Task: estimate the MS2 result for cesium sodium hafnium telluride (Cs2Na2HfTe4) (C222, #21).
Answer: theoretical direct gap Eg,dir 2.377 eV

Task: estimate the PBEsol result for rock-salt ScN (Fm-3m).
Answer: theoretical density 4.377 g/cm^3, mean nearest-neighbor separation 2.236 angstrom, unit-cell parameter a 4.473 angstrom and mean distance d_avg of the 6 nearest atoms from the Sc site 2.236 angstrom
In experiments on ScN (Fm-3m), the density is 4.21 g/cm³ (cubic, theoretical density) and a = 4.509 Å (diffraction).

Q: What does HSEsol give for bismuth selenide (BiSe2) (C2/m, #12) (biaxially strained by +1.5% in the (001) plane)?
A: The theoretical direct gap Eg,dir is 1.198 eV.

Q: What does PBEsol give for MgSiO3 post-perovskite (Cmcm) (+1.2% uniaxial strain along [100])?
A: The volume is 8.3 A^3/atom.
Experimentally, unstrained MgSiO3 (Pbca) has a volume of 10.42 Å³/atom (diffraction).

Q: What does rMS-RPBEl give for HfZn7 intermetallic (Fm-3m, #225)?
A: The density of states N(E) averaged over approximately EF ± 0.2 eV is 0.624 states/eV per atom.

Task: estimate the r2SCAN result for Rb2Cd2SbBi (P4mm, #99).
Answer: theoretical density 5.674 g/cm^3, mean nearest-neighbor separation 3.245 angstrom, unit-cell parameter a 4.956 angstrom, unit-cell edge length c 8.655 angstrom and mean distance d_avg of the 4 nearest atoms from the Sb site 3.001 angstrom

Q: What does HSE06 give for CdZn2Se2Te (P3m1)?
A: The volume is 27.0 A^3/atom.

Q: What does PBEsol give for platinum zinc aluminum silicide (Pt2Zn4AlSi) (P-6m2, #187)?
A: The density of states N(E) averaged over approximately EF ± 0.2 eV is 0.160 states/eV per atom.

Task: estimate the PBEsol+DMFT result for Fe5Ir intermetallic (Cmmm, #65) (at p = 5 GPa).
Answer: maximum dynamically screened moment of a d shell in the paramagnetic state 1.984 μB and largest instantaneous d-shell moment m_inst 2.442 μB

Q: What does HSE06+D3(BJ) give for zirconium telluride (ZrTe2) (P63mc, #186)?
A: The elastic stiffness c33 is 64.81 GPa, the elastic stiffness c44 is 17.61 GPa and the Poisson's ratio (Hill) is 0.221.

Q: What does evGW@r²SCAN give for PtK2C6N6 (P-31m, #162)?
A: The theoretical band-gap energy is 10.35 eV.

Q: What does PBEsol give for scandium copper oxide (ScCuO3) (R-3c, #167) (cell parameters taken from GdCuO3)?
A: The theoretical band-gap energy is 0.00 eV.

Q: What does SevenNet-0 (machine-learned potential) give for ordered KLiSe0.5Te0.5 (P4mm, #99)?
A: The GH is 10.64 GPa, the Young's modulus (Voigt–Reuss–Hill average) is 26.82 GPa, the elastic stiffness c11 is 37.51 GPa, the elastic stiffness c12 is 8.04 GPa, the elastic stiffness c13 is 13.21 GPa and the elastic stiffness c33 is 25.06 GPa.

Q: What does WC give for copper cobalt tin sulfide (Cu2CoSnS4) (Fmm2, #42)?
A: The maximum atom-resolved spin moment is 1.805 μB.

Task: estimate the LDA result for indium tungsten oxide (In2W3O12) (Pbcn, #60) (biaxially strained by +3% in the (001) plane).
Answer: theoretical direct gap Eg,dir 4.211 eV

Task: estimate the HISS+SOC result for Cu6Sn intermetallic (R-3m, #166).
Answer: volume 13.3 A^3/atom

Task: estimate the r²SCAN+D3(BJ) result for Ga5Al3Te3Se5 (P3m1).
Answer: volume 26.9 A^3/atom

Q: What does HSE06 give for Ti2MoGe6 (C222) (+1% biaxial strain in the (001) plane, other dimensions held)?
A: The theoretical band-gap energy is 0.00 eV.

Q: What does PBEsol give for FeAlSn (I4mm) (on the lattice of FeAlGe)?
A: The incompressibility is 249 GPa.

Task: estimate the r²SCAN+rVV10 result for TaPtNi2 intermetallic (P4/mmm, #123).
Answer: density of states N(E) averaged over approximately EF ± 0.2 eV 1.137 states/eV per atom and Fermi velocity averaged over the Fermi surface 2.079 10⁵ m/s

Q: What does PET-MAD-S 1.6 (machine-learned potential) give for ordered Cs0.5K0.5TlPb (P4mm, #99)?
A: The E_form is -0.25 eV atom⁻¹.

Task: estimate the rev-vdW-DF2 result for ordered TaW0.5Mo0.5Se4 (P-6m2, #187) (uniaxially strained by -0.8% along [11-20]).
Answer: density of states N(E) averaged over approximately EF ± 0.4 eV 0.381 states/eV per atom, E_strain 0.721 meV/atom and σ (uniaxial, tension positive) -1.254 GPa

Task: estimate the PBEsol+D3(BJ) result for ordered Sr0.5Ca0.5S2 (C2/m, #12) (remark: doubtful).
Answer: electron effective mass m* 0.35 mₑ

Q: What does SevenNet-l3i5 (machine-learned potential) give for Ga5InAsSb5 (P3m1, #156) (remark: without LO-TO splitting)?
A: The highest Γ-point phonon frequency is 220 cm-1.

Task: estimate the PET-OMAD-S (machine-learned potential) result for titanium vanadium platinum nitride (Ti2VPtN) (P4/mmm, #123).
Answer: E_form -1.18 eV atom⁻¹

Q: What does r²SCAN-L give for Nb6MoPd intermetallic (Cmmm, #65) (at p = 3 GPa)?
A: The density of states N(E) averaged over approximately EF ± 0.2 eV is 0.786 states/eV per atom.

Task: estimate the PET-OMat-S (machine-learned potential) result for Ba4AgAu2Bi intermetallic (R-3m, #166).
Answer: GH 9.61 GPa, Young's modulus (Voigt–Reuss–Hill average) 25.38 GPa, elastic stiffness c11 42.23 GPa, elastic stiffness c12 23.58 GPa, elastic stiffness c13 17.92 GPa and elastic stiffness c33 23.59 GPa

Q: What does HSE06+D3 give for CO2-III (at p = 2 GPa) (remark: without LO-TO splitting)?
A: The highest Γ-point phonon frequency is 2463 cm-1.
In the lab, CO2 (alpha-CO2 (cubic), Pa-3) shows a highest zone-centre phonon of 2344 cm⁻¹ (film, 65 K, infrared transmission spectroscopy).

Task: estimate the PBEsol result for CrRbS2O8 (P-3, #147) (cell parameters taken from KCrS2O8) (remark: doubtful).
Answer: hole effective mass (harmonic mean over directions) 8.992 mₑ

Q: What does HSE06 give for Rb2PdH6 (Fm-3m)?
A: The theoretical direct gap Eg,dir is 4.549 eV, the GH is 7.29 GPa, the Young's modulus (Voigt–Reuss–Hill average) is 18.68 GPa, the elastic stiffness c11 is 24.01 GPa, the elastic stiffness c12 is 9.30 GPa and the elastic stiffness c44 is 7.25 GPa.

Task: estimate the mBEEF result for Ba2Au4Zn3Ga intermetallic (P-4m2, #115) ((001) plane strained biaxially by +4.5%, remaining dimensions unchanged).
Answer: density of states N(E) averaged over approximately EF ± 0.2 eV 0.385 states/eV per atom

Q: What does PBEsol give for CePd2In (Fm-3m) (remark: without LO-TO splitting)?
A: The highest Γ-point phonon frequency is 138 cm-1.